Computed values

1. KSnO3 (P4mm), [100], [001] shear strain component = +5.4%: DFT (LDA) density of states within about 0.2 eV of the Fermi level 0.989 states/eV per atom
2. ordered Sn0.5GeSi1.5N4 (Pm): DFT-PBEsol volume 12.0 Å³/atom
3. MnFe2 (P-3m1), (0001) plane strained biaxially by -1.5%: MEAM (force field) lowest optical phonon at the zone centre (negative if imaginary) 86.84 cm⁻¹
4. B1 barium monoxide: GW (G0W0 from PBE) calculated band gap 3.09 eV; vs measured: band gap = 3.8 eV (cubic, 300 K)
5. Ca3Zr3Sn2C2 (P-4m2): RPBE formation energy -0.41 eV/atom
6. ordered NbTi0.5Hf0.5O4 (Pmmm): DFT-PBE (remark: doubtful: it includes the strain energy of another functional's geometry) formation energy -3.01 eV/atom
7. Mg3ZnCd2S3Se3 (Cm): DFT (r2SCAN) hole mass (harmonic mean over directions) 0.470 m_e
8. tetragonal SBT, (001) plane strained biaxially by -2%: PET-OMAD-S (machine-learned potential) energy relative to the unstrained cell 12.03 meV/atom, mean in-plane stress, positive in tension -7.429 GPa
9. β-trisilicon tetranitride, input structure in space group P63/m: non-SCC DFTB (tight binding) energy relative to the I-43d structure -18.68 meV/atom
10. RbK5Br6 (C2/m): MACE-MPA-0+D3(BJ) (machine-learned potential) volume 36.1 Å³/atom
11. Pt5Al3 (Pbam), (001) plane strained biaxially by -2.4%: DFT-PBEsol longest distance from Pt to its first shell of neighbours 3.106 Å, strain normal to the (001) plane 2.881 %
12. CdBi2 (I4122): PBE+D3(BJ) (remark: doubtful) density of states within about 0.2 eV of the Fermi level 0.130 states/eV per atom
13. LiCu4BiO4 (C2): MACE-MPA-0 (machine-learned potential) bulk modulus 50 GPa
14. ZrSiC2 (R3m), (0001) plane strained biaxially by +2.4%: DFT-PBEsol energy relative to the unstrained cell 14.04 meV/atom, mean in-plane stress, positive in tension 7.013 GPa
15. HfSnS4 (P2_1/m), constrained to the HfTiS4 lattice: DFT-PBEsol lowest optical phonon at the zone centre (negative if imaginary) 38.24 cm⁻¹
16. W3PtSi5 (Imm2): TPSS density of states within about 0.2 eV of the Fermi level 0.504 states/eV per atom
17. rutile iridium dioxide, (001) plane strained biaxially by -4.5%: DFT-PBE volume 10.3 Å³/atom; vs measured: unstrained IrO2 (P42/mnm): volume = 10.68 Å³/atom (diffraction)
18. berthierite (FeSb2S4) (Pnma), at 2 GPa: DFT (r2SCAN) lattice constant a 11.13 Å, lattice constant b 3.626 Å, lattice constant c 13.55 Å, density 5.195 g/cm³, mean distance to the nearest neighbour 2.353 Å, shortest distance from Fe to its first shell of neighbours 2.230 Å; vs measured: FeSb2S4 (Pnma): a = 11.401, b = 3.758, c = 14.148 Å (diffraction, on the paper's own axes); FeSb2S4 (berthierite, Pnma) at ambient pressure: density = 4.66 g/cm³ (calculated from cell data, X-ray cell)
19. Co2NiIn (I4/mmm), (001) plane strained biaxially by -1.2%: DFT (r2SCAN) density of states within about 0.2 eV of the Fermi level 0.710 states/eV per atom, mean Fermi velocity 3.800 10⁵ m/s, spin polarisation near the Fermi level -54.52 %, largest spin moment on one atom 1.877 μB
20. monoclinic gallia, +3% strain along the [010] axis, no transverse cell relaxation: DFT-PBEsol mean distance to the nearest neighbour 1.878 Å, shortest distance from O to its first shell of neighbours 1.846 Å, longest distance from O to its first shell of neighbours 2.126 Å
21. 6H-germanium carbide, input structure in space group P63mc: HSEsol calculated smallest direct gap 4.286 eV
22. tetragonal perovskite strontium hafnium oxide, +1.5% axial strain in the [100] direction: DFT-PBE volume 14.0 Å³/atom
23. SrGeO3 (R32): r2SCAN+rVV10 formation energy -2.21 eV/atom
24. 1T-niobium(IV) telluride (P-3m1): vdW-DF-C09 lowest optical phonon at the zone centre (negative if imaginary) 115.6 cm⁻¹